Calculated properties

| Crystal | Symmetry | Case | Theory | Remark | Result | experiment |
|---|---|---|---|---|---|---|
| SnO2 (tin(IV) oxide) | P63mc | biaxially strained by +4.5% in the (0001) plane, cell otherwise fixed | PBE+D3 | - | E_strain 52.90 meV/atom; mean in-plane normal stress in the tension-positive convention 13.04 GPa | - |
| ordered Mg1.5Zn0.5SiO4 | R-3m | - | AM05 | - | enthalpy of formation -2.55 eV atom⁻¹ | - |
| Sc3GaP4 | Cm | - | PET-MAD-S 1.6 (machine-learned potential) | - | lowest zone-centre optic mode frequency (negative when imaginary) 53.04 cm-1 | - |
| Li4NH (lithium nitride hydride) | I41/a | (100) plane strained biaxially by -2% | DFT-PBE | - | calculated electronic band gap 1.96 eV | - |
| Hf1 N4 Si2 | Cc | at a pressure of 6 GPa | GLLB-SC | - | calculated electronic band gap 3.88 eV | - |
| Sn3C2Ge | C2221 | - | DFT-PBEsol | - | volume 20.3 Å³/atom | - |
| Cr1 F5 Li1 Na1 | P-1 | - | PBE+U | - | enthalpy of formation -3.13 eV atom⁻¹ | - |
| Ni1 Pt1 Ru2 | Cmmm | in the Fe2PtNi lattice | DFT-PBE | - | DOS within ~0.2 eV of EF 1.385 states/eV per atom; average band velocity magnitude at EF 3.785 10⁵ m/s; largest on-site spin moment 0.000 μ_B; directionally averaged bare plasma frequency 7.770 eV; direction-averaged ρλ 4.061 10⁻¹⁶ Ω m² | - |
| Si2 Sn1 | I-4m2 | (001) plane strained biaxially by -0.75% | HSE06@PBE | - | calculated lowest direct band-gap energy E_dir 0.813 eV | - |
| AlGaMgO4 | R3m | at 9 GPa | vdW-DF-C09 | - | CBM effective mass 0.32 m₀ | - |
| monoclinic potassium hexabromostannate(IV) | - | - | DFT-PBEsol | - | CBM effective mass 0.55 m₀ | - |
| Ba2Sc2CAs2 | P-6m2 | - | SevenNet-l3i5 (machine-learned potential) | without LO-TO splitting | highest phonon wavenumber at q = 0 (without LO–TO splitting) 460 cm-1 | - |
| B2 AuY | Pm-3m | - | BLYP | - | calculated electronic band gap 0.00 eV | - |
| Al1 P1 S2 Te2 | C2 | - | PBE+D3 | - | volume 30.3 Å³/atom | - |
| Cr1 Hf2 N3 | P-3m1 | (0001) plane strained biaxially by +3% | DFT-PBE | - | volume 11.1 Å³/atom | - |
| rock-salt HgO | Fm-3m | - | revPBE+D3(BJ) | - | average band velocity magnitude at EF 3.145 10⁵ m/s; energy relative to the Pnma phase 114.8 meV/atom | - |
| K2NiF4-type SRO214 | - | under uniaxial strain of +2% in the [100] direction, other dimensions fixed | DFT-PBE | - | ⟨dNN⟩ 2.140 Å; minimum distance from Sr to its nearest neighbors 2.465 Å; maximum distance from Sr to its first-shell neighbors 2.779 Å | - |
| monoclinic disodium carbonate | - | - | DFT-PBE | without LO-TO splitting | highest phonon wavenumber at q = 0 (without LO–TO splitting) 1405 cm-1 | Na2CO3 (C2/m): highest zone-centre phonon 1425 cm⁻¹ (film, 80 K, infrared absorption) |
| BiNbO4 | Cmmm | - | HSE03 | - | calculated lowest direct band-gap energy E_dir 2.190 eV | BiNbO4 (P-1): optical gap 3.36 eV (at an unstated temperature, by diffuse reflectance, on a polycrystal) |
| Ag5 S4 Sb1 | Cmc21 | - | DFT-PBEsol | - | maximum distance from S to its first-shell neighbors 2.868 Å | - |
| SrCuHfO4 | I4mm | at 10 GPa | DFT-PBEsol | - | DOS within ~0.2 eV of EF 0.090 states/eV per atom | - |
| Ag1 Li1 Mn1 S2 | I-4m2 | - | SevenNet-0 (machine-learned potential) | not the ground state; without LO-TO splitting | highest phonon wavenumber at q = 0 (without LO–TO splitting) 445 cm-1 | - |
| Ca1 Cd1 O4 Zn2 | Amm2 | (010) plane strained biaxially by -1.5% | vdW-DF-C09 | - | calculated lowest direct band-gap energy E_dir 0.912 eV | - |
| Fe5 Mo3 | Im-3m | - | DFT-PBEsol | doubtful: it includes the strain energy of another functional's geometry | enthalpy of formation 0.18 eV atom⁻¹ | - |
| ordered GeSe0.5Te0.5 | - | nanosheet, uniaxially strained in-plane by +1%, normal to a shortest lattice vector | rev-vdW-DF2 | - | orientationally averaged effective hole mass (harmonic average) 0.135 m₀; E_strain 0.304 meV/atom; uniaxial membrane stress (negative in compression) 0.425 N/m | - |
| Bi1 Na6 Sb1 | P-6m2 | - | SevenNet-0 (machine-learned potential) | - | elastic constant C44 5.54 GPa; VRH Poisson's ratio 0.339; polycrystalline P-wave velocity 2.822 km/s; transverse acoustic velocity vT in polycrystalline form 1.393 km/s; Debye temperature ΘD from the average sound velocity 148.3 K | - |
| Al1 As2 B3 N2 | Pmm2 | at a pressure of 6 GPa | GW (G0W0 from PBE) | doubtful: the step to a band edge, which was taken from another method's bands, may not hold here | calculated electronic band gap 0.54 eV | - |
| CdGeO3 (cadmium metagermanate) | R-3c | (0001) plane strained biaxially by +1% | DFT-PBEsol | without LO-TO splitting | highest phonon wavenumber at q = 0 (without LO–TO splitting) 700 cm-1 | - |
| SnCdSSe | - | sheet, -1.6% biaxial strain in its plane | DFT-PBEsol | - | E_strain 2.615 meV/atom; mean in-plane 2D stress (positive = tensile) -0.476 N/m | - |
| ordered W0.5Mo0.5S2 | P-6m2 | under uniaxial strain of +2% in the [11-20] direction | DFT (LDA) | - | orientationally averaged effective hole mass (harmonic average) 0.636 m₀ | - |
| EuYRu4Al6 | P6/mmm | - | DFT-PBEsol | - | volume 17.0 Å³/atom | - |
| Mo1 S1 Te1 | - | nanosheet, in-plane εxx = εyy = -1.5% | DFT-PBE | doubtful | valence band maximum below the vacuum level 4.45 eV | - |